| compound | symmetry | system | measured | method | remark | result |
|---|---|---|---|---|---|---|
| Pd₂PtCoSi₅ | No. 156 | - | - | r2SCAN+rVV10 | - | density of states within about 0.2 eV of the Fermi energy 0.347 states/eV per atom |
| PbZrO3 | R-3c | - | - | HSE06 | - | calculated Eg^dir 3.797 eV |
| CuPtIr₂ | No. 123 | - | - | rVV10 | - | heat of formation 0.17 eV per atom |
| PbCs₂F₂Br₄ | No. 139 | - | - | SCAN | doubtful | hole conductivity effective mass (directional harmonic mean) 1.207 m_0 |
| MgSiO₃ post-perovskite | No. 63 | +2.4% strain along [100], no Poisson relaxation | - | HSE06 | - | mean nearest-neighbour distance 1.850 Å; minimum first-shell coordination distance d_min of Si 1.783 Å; first-shell Si bond distance (max.) 1.822 Å |
| Al₆NiPt₅ | No. 65 | - | - | PBEsol | - | heat of formation -0.90 eV per atom |
| KNaPuCl6 | Cm | +3% biaxial strain in the (001) plane | - | PBEsol | - | volume per atom 29.9 Å3/atom |
| ZnBaO₂ | No. 152 | - | volume 16.84 Å³/atom (diffraction) | rigid-ion Morse (force field) | - | volume per atom 17.1 Å3/atom |
| Ca₂Sr₂NaB₃N₆ | No. 69 | - | - | HSE06 | - | heat of formation -1.10 eV per atom |
| ZnCdS₂ | No. 115 | under biaxial strain of -1.6% in the (110) plane | - | PBEsol | - | a 3.943 Å; lattice constant c 11.14 Å; theoretical density 4.640 g/cm3; mean nearest-neighbour distance 2.395 Å; minimum first-shell coordination distance d_min of Cd 2.497 Å; first-shell Cd bond distance (max.) 2.501 Å |
| Fe₅Pt | No. 12 | spin polarization neglected | - | r²SCAN | - | calculated band gap 0.00 eV |
| KMnOSe | P4/nmm | - | - | BEEF-vdW | not the ground state | net spin moment 1.00 μ_B/atom |
| PtLa₄O₈ | No. 65 | - | - | HSE06 | - | CBM effective mass 0.52 m_0 |
| Al₂TaTi₃C₂ | No. 164 | - | - | vdW-DF2 | - | density of states within about 0.4 eV of the Fermi energy 0.401 states/eV per atom |
| Zr3PtNiZnAl3 | P-6 | - | - | MACE-MPA-0 (machine-learned potential) | without LO-TO splitting | highest optical phonon frequency at Γ 325 cm⁻¹ |
| Al₆PSb₅ | No. 47 | at 3 gigapascals | - | BEEF-vdW | - | density of states within about 0.4 eV of the Fermi energy 0.479 states/eV per atom |